We ran MACE-MPA-0 (machine-learned potential) on a sulfur-for-oxygen substitution in cubic TiSrO3 in Pm-3m (1 in 24) and found that its substitution energy is 4.51 eV.
We ran LDA on AlSc2Ga3P5N in P31m and found that its calculated band gap is 0.17 eV.
When a (110) slab of tetragonal BaO2 (16.0 Å film) is calculated with r2SCAN+D3(BJ), the calculated band gap is 2.72 eV.
When a sheet of pyrochroite H2MnO2 in P-3m1 (1 layer) is calculated with LDA+U (remark: not the ground state), the largest atomic spin magnetic moment is 4.640 Bohr magnetons.
We ran HSE06 on the (111) surface of CaF2 in Fm-3m (15.6 Å film) and found that its CBM depth below vacuum is 1.08 eV.
When a (100) slab of Pb4AuCo in I422 (6.9 Å film) is calculated with GGA-PBEsol (remark: doubtful: it includes the strain energy of another functional's geometry), the surface energy is 0.53 J/m^2.
We ran rVV10 on the (11-20) surface of PbCdSSe in P3m1 (8.1 Å film) (remark: doubtful: it includes the strain energy of another functional's geometry) and found that its surface energy is 0.52 J/m^2.
We ran GGA-PBEsol on Sn8AuPd in C222 and found that its D(E) averaged from about 0.2 eV below to about 0.2 eV above E_F is 0.418 states/eV per atom.
We ran LDA on the (110) surface of TiAu4 in I4/m (9.1 Å film) and found that its D(E) averaged from about 0.2 eV below to about 0.2 eV above E_F is 0.738 states/eV per atom.
We ran GGA-PBE on a (11-20) slab of ordered AlP0.2As0.8 in R3m (8.0 Å film) and found that its calculated band gap is 1.20 eV.
When a neutral interstitial oxygen atom in CdAu3 in Pm-3m (32-atom cell, Cd-rich) is calculated with rev-vdW-DF2 (remark: doubtful: it includes the strain energy of another functional's geometry), the energy of formation is -0.01 eV.
When a (110)-oriented slab of TiH2 (about 8 Å thick) is calculated with r²SCAN, the vacuum work function is 3.09 eV.
When a neutral interstitial hydrogen atom in normal spinel In2MgO4 (28-atom cell, from the pure elements) is calculated with LAK (remark: doubtful: it includes the strain energy of another functional's geometry), the energy of formation is 2.10 eV.
When CdZn3Mg2O6 in Cm is calculated with r²SCAN, the enthalpy of formation is -1.93 eV atom⁻¹.
When the (001) surface of ZrB12 in Fm-3m (11.1 Å film) is calculated with GGA-PBEsol, the vacuum work function is 5.27 eV.
When a sheet of ZrSeTe in P3m1 (1 layer) is calculated with LDA, the vacuum work function is 5.15 eV.
When a (001) slab of MnAs in Pnma (8.9 Å film) is calculated with GGA-PBEsol, the spin polarisation of the electronic states near the Fermi level is -29.29 % and the largest atomic spin magnetic moment is 2.723 Bohr magnetons.
When a germanium-for-aluminum substitution (next to 4 P) in Al2In2P3As in Pmm2 (1 in 8) is calculated with vdW-DF-cx (remark: doubtful: it includes the strain energy of another functional's geometry), the substitution energy is 2.05 eV.
We ran LDA on a neutral silver vacancy in TcAgO4 in I41/a (24-atom cell) and found that its net spin magnetic moment per cell is 0.999 Bohr magnetons and its largest atomic spin magnetic moment is 0.188 Bohr magnetons.
When a (0001) slab of C40 NbSi2 (8.8 Å film) is calculated with GGA-PBEsol, the avg. NN distance r_NN is 2.565 Å, the distance between the top and bottom atomic planes of the slab is 6.606 Å and the min. internuclear distance is 2.541 Å.
When the (010) surface of MnSbS2Br in C2/m (7.6 Å film) is calculated with GGA-PBE (remark: doubtful: it includes the strain energy of another functional's geometry), the surface energy is 0.28 J/m^2.
When ordered Ga0.2Al0.8As in I-4 is calculated with MACE-MPA-0+D3(BJ) (machine-learned potential), the minimum optical phonon frequency ω_min at the Γ point (imaginary modes negative) is 102.9 cm-1.
When zinc-blende InSb in F-43m is calculated with PET-MAD-S 1.6 (machine-learned potential), the enthalpy of formation is -0.24 eV atom⁻¹. In the lab, it shows a formation enthalpy of -30.5 kJ/mol.
When a neutral indium vacancy (6-fold site) in In5CuO8 in F-43m (28-atom cell) is calculated with RPBE (remark: doubtful), the D(E) averaged from about 0.4 eV below to about 0.4 eV above E_F is 0.452 states/eV per atom.
When a (110) slab of zinc blende GaAs (18.4 Å film) is calculated with PBE+D3(BJ), the CBM depth below vacuum is 4.02 eV. In experiments on it, the electron affinity is 4.07 eV (single crystal, (110) face, photoelectric threshold minus gap).
When a lead-for-gallium substitution (site 2 of 4) in ordered GaSe0.75S0.25 in P3m1 (1 in 16) is calculated with MACE-MPA-0 (machine-learned potential) (remark: doubtful: it includes the strain energy of another functional's geometry), the substitution energy is 1.46 eV.
We ran GFN1-xTB (tight binding) on a neutral S-on-Se antisite (site 1 of 4) in NbW3S4Se4 in Pm (24-atom cell) and found that its D(E) averaged from about 0.4 eV below to about 0.4 eV above E_F is 0.306 states/eV per atom.
We ran GGA-PBEsol on Zn2Cd4Te3S3 in C2 and found that its density is 5.420 g/cm³, its avg. NN distance r_NN is 2.507 Å, its lattice parameter along the a axis is 13.32 Å, its b lattice parameter is 6.010 Å, its cell parameter along the c axis is 8.505 Å and its angle β between the conventional lattice vectors a and c is 107.6 °.
When a magnesium-for-scandium substitution (site 1 of 2) in AlInSc2O6 in R3 (1 in 8) is calculated with HSEsol, the calculated maximum gap around the Fermi energy is 5.167 eV, the calculated occupied-unoccupied gap is 0.000 eV, the net spin magnetic moment per cell is 1 Bohr magnetons and the largest atomic spin magnetic moment is 0.105 Bohr magnetons.
We ran HSE06@PBE on a neutral In-on-Bi antisite in a sheet of BiInSe3 (35-atom cell) and found that its calculated maximum gap around the Fermi energy is 1.779 eV and its calculated occupied-unoccupied gap is 1.779 eV.
When NbVS4 in P-6m2 is calculated with GGA-PBEsol, the D(E) averaged from about 0.4 eV below to about 0.4 eV above E_F is 0.597 states/eV per atom, the spin polarisation of the electronic states near the Fermi level is -11.16 % and the largest atomic spin magnetic moment is 0.663 Bohr magnetons.
When a (010) slab of AlIn2PAs2 in Imm2 (6.2 Å film) is calculated with r²SCAN, the CBM depth below vacuum is 4.41 eV.